DFT results

DFT (PBEsol) run on C15 YFe2 [Fd-3m] finished: mean atomic volume = 15.1 Å³/atom
optB86b-vdW run on Re₃B [Cmcm] finished: mean atomic volume = 12.4 Å³/atom; vs observed: volume = 12.21 Å³/atom (diffraction)
r²SCAN+D4 run on cubic BSb finished: mean atomic volume = 17.9 Å³/atom
AM05 run on B2 HfRu [Pm-3m] finished: mean atomic volume = 16.4 Å³/atom; vs observed: volume = 16.90 Å³/atom (diffraction)
SCAN run on tetragonal CsAuI₃ perovskite finished: mean atomic volume = 41.7 Å³/atom; vs observed: volume = 41.49 Å³/atom (297 K, diffraction)
SCAN run on iridarsenite (IrAs₂) finished: mean atomic volume = 17.3 Å³/atom; vs observed: volume = 17.34 Å³/atom (diffraction)
vdW-DF2 run on delafossite LaCuO2 [R-3m] finished: mean atomic volume = 19.4 Å³/atom; vs observed: volume = 18.10 Å³/atom (diffraction)
HSEsol run on InBr [Cmcm] finished: mean atomic volume = 31.0 Å³/atom; vs observed: volume = 32.67 Å³/atom (diffraction)
DFT (PBE) run on pyrite-type NiSe₂ [Pa3̄] finished: mean atomic volume = 17.5 Å³/atom; vs observed: volume = 17.65 Å³/atom (diffraction)
r2SCAN meta-GGA run on Pd₂In₃ [P3̄m1] finished: mean atomic volume = 20.0 Å³/atom
PET-OMat (a learned potential that was trained on PBE), at its own relaxed structure and not DFT's run on cubic Mg₂Ge finished: mean atomic volume = 21.9 Å³/atom
r²SCAN0 run on rock salt CsF [Fm3̄m] finished: mean atomic volume = 26.8 Å³/atom; vs observed: volume = 27.11 Å³/atom (diffraction)
LAK run on Pb₇O₄(BO₃)Br₃ [C2/c] finished: mean atomic volume = 23.1 Å³/atom; vs observed: volume = 21.17 Å³/atom (293 K, diffraction)
r²SCAN0 run on KSb [P2₁/c] finished: mean atomic volume = 38.1 Å³/atom; vs observed: volume = 37.95 Å³/atom (diffraction)
BEEF-vdW run on kagome CsTi₃Bi₅ finished: mean atomic volume = 33.1 Å³/atom
rVV10 run on rhombohedral CrBr₃ finished: mean atomic volume = 26.9 Å³/atom; vs observed: volume = 25.74 Å³/atom (diffraction)
r²SCAN, at 300 K with vibrations run on Y-123 (Ba₂YCu₃O₇) finished: mean atomic volume = 13.4 Å³/atom; vs observed: volume = 13.24 Å³/atom (diffraction)
PBE+D3 run on C15 NbCr₂ finished: mean atomic volume = 13.6 Å³/atom; vs observed: volume = 14.13 Å³/atom (diffraction)
r²SCANh run on CaZn2 [Imma] finished: mean atomic volume = 20.9 Å³/atom
optB86b-vdW run on Fe3P [I-4] finished: mean atomic volume = 11.0 Å³/atom
DFT-LDA run on YIG (Y₃Fe₅O₁₂) finished: mean atomic volume = 11.0 Å³/atom; vs observed: volume = 11.79 Å³/atom (diffraction)
r2SCAN meta-GGA run on CsB₃O₅ [P2₁2₁2₁] finished: mean atomic volume = 13.6 Å³/atom; vs observed: volume = 13.49 Å³/atom (diffraction)
B3LYP run on stibiocolumbite (NbSbO₄) finished: mean atomic volume = 14.3 Å³/atom; vs observed: volume = 13.47 Å³/atom (diffraction)
rev-vdW-DF2 run on ZrSiS [P4/nmm] finished: mean atomic volume = 17.0 Å³/atom; vs observed: volume = 16.95 Å³/atom (diffraction)
r²SCAN+rVV10 run on BaTe4O9 [C2/c] finished: mean atomic volume = 16.5 Å³/atom; vs observed: volume = 16.88 Å³/atom (293 K, diffraction)
r²SCAN+D3 run on La₂S₃ [Pnma] finished: mean atomic volume = 24.9 Å³/atom; vs observed: volume = 25.78 Å³/atom (diffraction)
PBE0 run on In₂BP₃O₁₂ [P6₃/m] finished: mean atomic volume = 12.8 Å³/atom; vs observed: volume = 12.42 Å³/atom (293 K, diffraction)
DFT (PBE) run on Li₂Pd₃B [P4₃32] finished: mean atomic volume = 13.2 Å³/atom; vs observed: volume = 12.83 Å³/atom (diffraction)
r²SCAN+D3 run on 1T-PtS₂ finished: mean atomic volume = 18.5 Å³/atom; vs observed: volume = 18.26 Å³/atom (diffraction)
optB88-vdW run on Sr₃Cu₂Sc₂O₅S₂ [I4/mmm] finished: mean atomic volume = 15.4 Å³/atom; vs observed: volume = 15.42 Å³/atom (diffraction)
RPBE run on MnGeP₂ [I4̄2d] finished: mean atomic volume = 21.1 Å³/atom
HSE06 hybrid DFT run on hexagonal YInO₃ [P6₃cm] finished: mean atomic volume = 13.9 Å³/atom; vs observed: volume = 13.86 Å³/atom (diffraction)